Computed values

* hexagonal TiBaSe3: vdW-DF-cx computed energy band gap 0.00 eV; vs experiment: band gap = 0.2 eV (polarised FTIR transmission)